At the LDA (VWN) level, krypton (P6<sub>3</sub>/mmc) (at 4 GPa) shows an electron band mass of 0.36 mₑ. In experiments on Kr (solid, Fm-3m) at ambient pressure, the electron mass is 0.5 m_e (from Wannier series of methyl iodide impurity, impurity absorption spectra).

At the HSEsol level, La<sub>2</sub>YScO<sub>6</sub> (P2<sub>1</sub>/c) shows a calculated E<sub>gap</sub> of 6.06 eV.

At the PBEsol level, Ni<sub>4</sub>Si (P4/nmm) (on the lattice of Pt4Si) shows a magnetization M of 0.23 μB per atom.

At the PBEsol level, zinc-blende MgSe (F-43m) (+1.12% shear strain between [001] and [110]) shows a hole conductivity effective mass (directional harmonic mean) of 0.493 mₑ, an elastic strain energy of 0.234 meV atom⁻¹ and a shearing stress (τ) of 0.252 GPa.

According to PBEsol+DMFT, LaCoSn<sub>6</sub> (P4/mmm) (at 1.5 GPa) has a largest long-lived d-shell local moment in the paramagnetic state of 0.283 μB, a largest instantaneous d-shell magnetic moment of 1.362 μB and a quasi-particle mass in units of the bare band mass of 1.153.

At the LDA level, HfTiFe<sub>4</sub> (P-3m1) shows a calculated E<sub>gap</sub> of 0.00 eV.

At the HISS level, ScAuS<sub>2</sub> (R-3m) shows a calculated direct gap E<sub>g</sub>,dir of 2.713 eV.

At the rVV10 level, C<sub>4</sub>H<sub>7</sub>I<sub>2</sub>NS<sub>2</sub> (Cc) (at 2.5 GPa) shows an atomic volume of 13.1 Å^3/atom. Experiment gives C4H7I2NS2 (Cc) at ambient pressure a volume of 15.58 Å³/atom (293 K, diffraction).